Simulation summary

Within HISS+SOC, a bismuth-on-sulfur substitution (Bi_S) (next to 1 Co and 3 Ni) in CoFeNi4S8 [No. 119] (1 of 16 replaced) (remark: doubtful: the run may have ended in a false, metastable or unconverged electronic or spin state) is found to have a DOS within ~0.4 eV of E_F of 0.289 states/eV per atom.
Within r2SCAN, a gold-on-platinum substitution (Au_Pt) (next to 2 Ga, 8 Pt and 2 Ti) in GaPt6Ti [No. 123] (1 of 24 replaced) is found to have a ΔE_sub of 0.72 eV.
Within HSE06, a germanium-on-gallium substitution (Ge_Ga) in CGaTi3 [No. 166] (1 of 7 replaced) is found to have a ΔE_sub of 0.20 eV.
Within r2SCAN+SOC, a tin-on-indium substitution (Sn_In) (site 1 of 4) in AlGaIn4Sb6 [No. 5] (dopant: Sn, 8.33%) is found to have a DOS within ~0.4 eV of E_F of 0.385 states/eV per atom.
A two-dimensional (2D) nanosheet of As2F12Mn [No. 2] (thickness of 2 layers) was studied in r2SCAN+rVV10, where its VBM depth below vacuum equals 8.56 eV.
Within PBEsol+D3(BJ), a sheet of Li2TeCl6 [P-31m] (3 layers) is found to have an electron effective mass m* of 1.16 m_e.
InGa5Se5S [Cm] was studied in PET-OMAD-S+D3(BJ) (machine-learned potential), where its bulk modulus equals 38 GPa.
Within HSE06, F substituting for O (6-fold site) in La2CuO4 [Cmce] (1 in 16) is found to have a ΔE_sub of -1.06 eV.
The (110) surface of MnRhZr2 [No. 123] (11.3 Å slab) was studied in PBEsol, where its magnetic moment equals 0.22 μB per atom.
Within r2SCAN, a cadmium-on-bismuth substitution (Cd_Bi) (site 1 of 2) in Bi2GeMnS6 [No. 146] (1 of 6 replaced) (remark: not the ground state; doubtful: the run may have ended in a false, metastable or unconverged electronic or spin state) is found to have an a-axis length of 6.650 Å, a length of lattice vector c of 17.36 Å and an atomic volume change ΔΩ/Ω_0 of -2.866 %.
Within LDA, Bi2Ge2S5 [No. 164] is found to have a lowest optical phonon frequency at Γ (imaginary shown as negative) of -63.44 cm⁻¹.
Within optB86b-vdW, a neutral Te vacancy (site 7 of 8) in MgCd6HgTe8 [P1] (32-atom cell, from the pure elements) (remark: doubtful: it includes the strain energy of another functional's geometry) is found to have an E_f of 2.44 eV.
Within LDA, a neutral C-on-Si antisite (site 1 of 3) in TiSi5C6 [R3] (48-atom cell, from the pure elements) (remark: doubtful: it includes the strain energy of another functional's geometry) is found to have an E_f of 4.20 eV.
Au6InSn3 [No. 36] was studied in PET-OMat-S (machine-learned potential), where its lowest optical phonon frequency at Γ (imaginary shown as negative) equals 15.56 cm⁻¹.
Within r2SCAN, a tellurium-on-antimony substitution (Te_Sb) in GaInPSb [No. 156] (1 of 9 replaced) (remark: doubtful) is found to have a ΔE_sub of 0.26 eV.
Within HSE06, the (110) surface of ZnGeN2 [I-42d] (4.8 Å film) is found to have a theoretical bandgap energy of 2.59 eV. In experiments on bulk ZnGeN2 (orthorhombic, Pna21), the band gap is 3.3 eV (direct).
The (11-20) surface of KSbZn [No. 187] (9.0 Å slab) was studied in r2SCAN, where its surface energy γ equals 0.47 J m-2.
Within PBEsol+DMFT, Mo2S8SnV [No. 156] is found to have a largest persistent d-electron local moment in the paramagnet of 0.557 μB and a maximum short-time (τ = 0) d-shell moment of 1.836 μB.
Within AM05, the (100) surface of MgS3Zn2 [No. 119] (3.8 Å slab) is found to have a VBM depth below vacuum of 6.29 eV.
Within r2SCAN, Li2LuS4Y [No. 119] is found to have a hole effective mass m_h* harmonically averaged over directions of 0.594 m_e, a Hill-averaged shear modulus G_H of 41.75 GPa, an isotropic Young's modulus in the Voigt–Reuss–Hill (VRH) scheme of 101.6 GPa, a highest Γ-point phonon frequency of the simulation cell of 305.5 cm⁻¹, a ΔE_mix vs. I41/amd LiLuS2 and I41/amd LiYS2 of 2.238 meV atom⁻¹ and a Hill-averaged Poisson ratio of 0.217.
Within r2SCAN, LaOs2Cu2C [P4/mmm] is found to have an a-axis length of 4.032 Å, a length of lattice vector c of 5.693 Å, a density of 11.81 g/cm3, an average distance from each atom to its closest neighbor of 2.282 Å and an average distance from Cu to its 5 nearest neighbors of 2.563 Å.
A lead-on-germanium substitution (Pb_Ge) in CaGePtSi2 [No. 107] (1 of 9 replaced) was studied in PBEsol, where its DOS within ~0.4 eV of E_F equals 0.293 states/eV per atom.
A neutral nickel antisite on the indium site (Ni_In) in InLiNiZr [No. 216] (simulation box of 32 atoms) was studied in LDA (remark: doubtful: the moment doesn't fit the electron count, so bands are partly filled on this k-mesh), where its theoretical width of the largest electronic gap close to E_F equals 0.417 eV and its theoretical energy gap between occupied and unoccupied states equals 0.000 eV.
B19 IrMo was studied in PBEsol, where its atomic volume equals 14.5 A^3/atom. Experiment gives it a volume of 14.64 Å³/atom (diffraction).
Ba2NiZn [No. 160] was studied in WC (remark: without LO-TO splitting), where its highest optical phonon frequency at Γ equals 195 cm⁻¹.
Within MS-B86bl, a neutral rhenium vacancy (V_Re) in double perovskite Ba2O6ReZn (simulation box of 40 atoms) is found to have a total magnetic moment per cell of 1 μB and a largest single-site spin moment (m_max) of 0.078 μB.
Ti3Co2Au3 [P-62m] was studied in PBEsol, where its bulk modulus equals 181 GPa.
Within SG4, the (010) surface of Mo2RuV3 [No. 65] (12.8 Å slab) is found to have a work function of 4.45 eV.
The (11-20) surface of AgCdNaSe2 [No. 156] (8.7 Å slab) was studied in PBEsol, where its VBM depth below vacuum equals 5.02 eV.
The (10-10) surface of NbP3Ta2 [No. 155] (8.2 Å slab) was studied in r2SCAN+SOC (remark: doubtful: it includes the strain energy of another functional's geometry), where its surface energy γ equals 2.62 J m-2.
The (001) surface of AlGaTi [No. 141] (18.0 Å slab) was studied in r2SCAN+SOC, where its theoretical bandgap energy equals 0.00 eV.
Within PBEsol, a neutral tungsten vacancy (V_W) in Mo5TaW [No. 107] (simulation box of 35 atoms) is found to have a DOS within ~0.4 eV of E_F of 0.609 states/eV per atom.